{"compound": "cubic RbSrIrH6", "space_group": "#216", "system": "on the lattice of CsSrIrH6", "method": "HSE12", "calculated Eg^dir [eV]": 4.789}
{"compound": "orthorhombic Pd5Al3", "space_group": "#65", "system": "on the lattice of Ni5Al3", "method": "DFT (r2SCAN)", "calculated VBM–CBM gap [eV]": 0.00}
{"compound": "cubic Nb3Co", "space_group": "#223", "system": "on the lattice of Nb3Rh", "method": "DFT (r2SCAN)", "calculated VBM–CBM gap [eV]": 0.00}
{"compound": "rhombohedral Sc2S3", "space_group": "#167", "system": "+1.6% biaxial strain in the (11-20) plane", "method": "hybrid DFT (HSE06)", "calculated VBM–CBM gap [eV]": 2.54, "expt.": "unstrained Sc2S3 (Fddd): band gap = 2.8 eV"}
{"compound": "SrBaNI", "space_group": "P-3m1", "method": "DFT (PBEsol)", "remark": "without LO-TO splitting", "highest phonon wavenumber at q = 0 (without LO–TO splitting) [cm⁻¹]": 402}
{"compound": "orthorhombic CsYCdSe3", "space_group": "#63", "method": "DFT (PBEsol)", "cell volume per atom [Å³ per atom]": 30.6, "expt.": "volume = 30.91 Å³/atom (153 K, diffraction)"}
{"compound": "trigonal Ag2HfAs2", "space_group": "#164", "method": "PET-OMat-S (machine-learned potential)", "frequency of the lowest Γ-point optical mode (negative values denote imaginary frequencies) [cm⁻¹]": 62.99}
{"compound": "tetragonal TaVTi4Ga2", "space_group": "#139", "method": "DFT (r2SCAN)", "density of electronic states g(E) within roughly 0.2 eV on either side of the Fermi level [states/eV per atom]": 0.987, "spin polarisation of the electronic states near the Fermi level [%]": -15.49, "largest on-site spin moment [μB]": 2.005}
{"compound": "HgGeS", "space_group": "P3m1", "method": "WC", "density of electronic states g(E) within roughly 0.2 eV on either side of the Fermi level [states/eV per atom]": 0.195, "mean magnitude of the group velocity on the Fermi surface [10⁵ m/s]": 6.791}
{"compound": "trigonal Lu2HfN3", "space_group": "#164", "method": "DFT (PBEsol)", "cell volume per atom [Å³ per atom]": 12.3}
{"compound": "trigonal SiGe4C", "space_group": "#156", "method": "DFT-LDA", "remark": "without LO-TO splitting", "highest phonon wavenumber at q = 0 (without LO–TO splitting) [cm⁻¹]": 653}
{"compound": "cubic CsRbNaAlH6", "space_group": "#216", "system": "-1% biaxial strain in the (001) plane", "method": "DFT (PBEsol)", "E(ε) − E(0) [meV per atom]": 0.471, "mean in-plane normal stress in the tension-positive convention [GPa]": -0.527}